Simulation summary

- SnLa3Sb2 (space group Immm), neutral interstitial O atom, 30-site supercell, all Δμ = 0 relative to the elemental phases: HSE06 (remark: doubtful: it includes the strain energy of another functional's geometry) E_form -3.03 eV
- CuBaSF (100) (space group P4/nmm), t_film = 16.1 Å: HSE06 theoretical bandgap energy 2.68 eV [measured: bulk CuBaSF (P4/nmm): band gap 3.2 eV (optical measurement)]
- wurtzite InP, Sb substitutional on P, 1 in every 18 substituted: HSE06 (remark: doubtful: it includes the strain energy of another functional's geometry) substitution energy 0.59 eV
- Ga6P2As3Sb (space group Cm): PBEsol average volume per atom 22.6 Å³/atom
- ZrNb4CrC6 (space group P2/m), neutral C interstitial, 24-atom cell, from the pure elements: LDA (remark: not the ground state; doubtful: it includes the strain energy of another functional's geometry) E_form 1.80 eV
- CoRuWSi3 (space group Pmm2): PBEsol D(E) averaged from about 0.4 eV below to about 0.4 eV above EF 0.417 states/eV per atom
- MgNiZn11 (space group P-1), neutral O interstitial, 26-atom cell: r²SCAN max. displacement of host atoms 0.263 angstrom
- InFeMn2N (space group P4/mmm): r²SCAN lattice parameter a 4.118 angstrom, lattice constant c 3.804 angstrom
- MoUC2 (space group Pnma): HLE17 theoretical bandgap energy 0.00 eV
- Ca6SiGeO2 (space group Fm-3m): HSE06 theoretical bandgap energy 0.49 eV [measured: Ca6SiGeO2 (alloy, Pnma): band gap 0.84 eV (diffuse reflectance)]
- ZnAu2Ca2 (100) (space group P4/mbm), t_film = 3.7 Å: PBEsol (remark: doubtful) D(E) averaged from about 0.2 eV below to about 0.2 eV above EF 0.552 states/eV per atom
- PdTlF3 (space group Pm-3m), neutral Tl vacancy defect, 40-site supercell, all Δμ = 0 relative to the elemental phases: PET-MAD-S 1.6 (machine-learned potential) E_form 2.02 eV
- Ni4MgCa2Sb3 (space group P-4m2), neutral Ni antisite on the Sb site (4-fold site), 30-site supercell, all Δμ = 0 relative to the elemental phases: r²SCAN E_form 2.63 eV
- Sn5As4P (100) (space group I4/mmm), t_film = 4.0 Å: r²SCAN surface formation energy 0.36 J/m2
- ZnAu7 (space group Fm-3m), Li substitutional on Zn, 1 in every 4 substituted: r²SCAN lattice parameter a 8.186 angstrom, average distance from the impurity site to the 12 nearest atoms 2.890 angstrom, change in cell volume per atom -0.021 %
- PtCo8 (space group I4/mmm): r²SCAN E_form -0.04 eV atom⁻¹
- VCu3SSe3 (space group R3m): SCAN average volume per atom 20.9 Å³/atom
- ZrTiN (space group Pmn21): LDA D(E) averaged from about 0.2 eV below to about 0.2 eV above EF 0.530 states/eV per atom
- RuMo2TiN4 (space group P-3m1): HSE06 theoretical bandgap energy 0.00 eV
- Mo3TiSe4Te4 (space group P3m1), S substitutional on Se (site 2 of 4), 1 in every 12 substituted: HSE06 theoretical gap between the highest occupied and lowest unoccupied levels 0.029 eV
- Au8CuTi (space group C2/m): MACE-MPA-0 (machine-learned potential) shear sound speed (polycrystalline) 1.267 km s⁻¹, Debye temperature ΘD from the average sound velocity 165.3 K
- PdCaAs2 (space group Cmcm): r²SCAN average volume per atom 20.8 Å³/atom
- W3Nb13 (space group Amm2), neutral Nb vacancy defect (site 2 of 7), 32-atom simulation cell: r²SCAN+SOC D(E) averaged from about 0.4 eV below to about 0.4 eV above EF 1.075 states/eV per atom
- Cu3Ag (11-20) (space group R-3m), t_film = 6.6 Å: r²SCAN+D3(BJ)-ATM (remark: doubtful: it includes the strain energy of another functional's geometry) surface formation energy 1.55 J/m2